* rock-salt stannous telluride in Fm$\bar{3}$m, using the r²SCAN-relaxed structure: G0W0 from r2SCAN calculated least direct gap 0.28 eV; vs expt.: band gap 0.18 eV (rock salt)
* rock-salt MnO in Fm-3m, on the r2SCAN+U structure: r2SCAN with its own U and V spin moment of Mn 4.32 μB; vs expt.: ordered moment 5 μB (for Mn, neutron diffraction)